According to DFT (PBE), AgAuO (space group F-43m) has a V/N of 16 A^3/atom.
At the DFT (PBEsol) level, SrCaTa2O6 (space group I-42m) shows a V/N of 13 A^3/atom.
According to PBE+SOC, rock salt niobium(IV) carbide (space group Fm-3m) has a V/N of 11 A^3/atom. Experiment gives it a volume of 11.16 Å³/atom (diffraction).
At the DFT (PBEsol) level, MoN$_5$Ta$_2$W$_2$ (space group C2) (external pressure of 2 GPa) shows a V/N of 10 A^3/atom.
At the DFT (PBE) level, ordered Hf$_{0.5}$Ti$_{0.5}$Mo$_{0.5}$W$_{0.5}$O$_4$ (space group Pmmm) (biaxial ε$_∥$ = -2%, (100) plane) shows a V/N of 12 A^3/atom.
At the DFT (PBE) level, TiTaCo6 (space group P4/mmm) shows a V/N of 12 A^3/atom.
At the DFT-LDA level, GaAlP2 (space group R3m) shows a V/N of 20 A^3/atom.
At the r2SCAN+D3(BJ) level, GeS2 (space group Ibam) shows a V/N of 26 A^3/atom. As measured, GeS2 (I-42d) has a volume of 22.88 Å³/atom (diffraction).
At the vdW-DF-cx level, AsAuSSe (space group R3m) (external pressure of 3 GPa) shows a V/N of 23 A^3/atom.
At the MACE-MPA-0 (machine-learned potential) level, Hf2ZrTiO8 (space group C2/m) shows a V/N of 11 A^3/atom.
According to rVV10, C$_7$Ge$_5$ (space group P3m1) (external pressure of 1 GPa) has a V/N of 12 A^3/atom.
At the DFT (PBE) level, Pt3Ni3Al2 (space group Pmmm) (+1.6% biaxial strain in the (001) plane) shows a V/N of 13 A^3/atom.
At the PBE+D3(BJ) level, SeTeTi (space group P6$_3$mc) shows a V/N of 24 A^3/atom.
According to WC, CuN$_2$Zr (space group R-3m) (remark: doubtful) has a V/N of 11 A^3/atom.
At the r2SCAN meta-GGA level, ordered Cd$_{0.5}$Zn$_{0.5}$S (space group R3m) shows a V/N of 22 A^3/atom.
At the rev-vdW-DF2 level, gallium(III) nitride (GaN) (space group P-6m2) shows a V/N of 14 A^3/atom. Experimentally, GaN (P63mc) has a volume of 11.52 Å³/atom (diffraction).
According to MACE-MPA-0+D3(BJ) (machine-learned potential), 2H-WSe2 (space group P63/mmc) (-0.5% biaxial strain in the (0001) plane) has a V/N of 20 A^3/atom. Experiment gives unstrained WSe2 (P63/mmc) a volume of 20.26 Å³/atom (diffraction).
According to DFT (PBEsol), Si3Sn (space group P-4m2) has a V/N of 23 A^3/atom.
At the DFT (PBE) level, Ge$_4$Ni$_3$Pt (space group Pm) (biaxial ε$_∥$ = +1.5%, (001) plane) shows a V/N of 15 A^3/atom.
According to PET-OMAD-S (machine-learned potential), CNTaTi (space group R3m) has a V/N of 10 A^3/atom.
At the DFT (PBE) level, pyrochlore Lu$_2$O$_7$Zr$_2$ (space group Fd-3m) shows a V/N of 13 A^3/atom.
At the r2SCAN meta-GGA level, Cs2CdPbBr6 (space group P4/mmm) (+3% biaxial strain in the (100) plane) shows a V/N of 40 A^3/atom.
According to MACE-MPA-0 (machine-learned potential), B2 caesium fluoride has a V/N of 25 A^3/atom. When CsF (Fm-3m) is measured, the volume is 27.11 Å³/atom (diffraction).
At the r2SCAN meta-GGA level, strontium disilicide (SrSi$_2$) (space group I4/mmm) shows a V/N of 29 A^3/atom. Measurements on SrSi2 (P4132) find a volume of 23.26 Å³/atom (diffraction).
According to DFT (PBE), Mg$_4$O$_7$Zn$_3$ (space group R3m) (external pressure of 8 GPa) has a V/N of 9 A^3/atom.
According to DFT (PBE), ScZnTlC2 (space group P-4m2) (at 20 GPa) has a V/N of 14 A^3/atom.
At the GFN1-xTB (tight binding) level, bcc titanium shows a V/N of 18 A^3/atom. Experimentally, it has a volume of 17.68 Å³/atom (298 K, diffraction).
According to PET-OMAD-S (machine-learned potential), Sc6AlInN8 (space group P2/m) has a V/N of 11 A^3/atom.
At the PET-OMat-S (machine-learned potential) level, SrCa3Si8 (space group C222) shows a V/N of 21 A^3/atom.
According to PET-OMAD-S+D3(BJ) (machine-learned potential), AlBBaF$_2$O$_3$ (space group P-62c) (uniaxial strain ∥ [0001]: -0.75%) has a V/N of 12 A^3/atom. As measured, unstrained AlBBaF2O3 (P63/m) has a volume of 12.12 Å³/atom (diffraction).
According to r2SCAN meta-GGA, Al2NP (space group Pmn21) has a V/N of 15 A^3/atom.
At the rev-vdW-DF2 level, GaBNAs (space group P3m1) shows a V/N of 14 A^3/atom.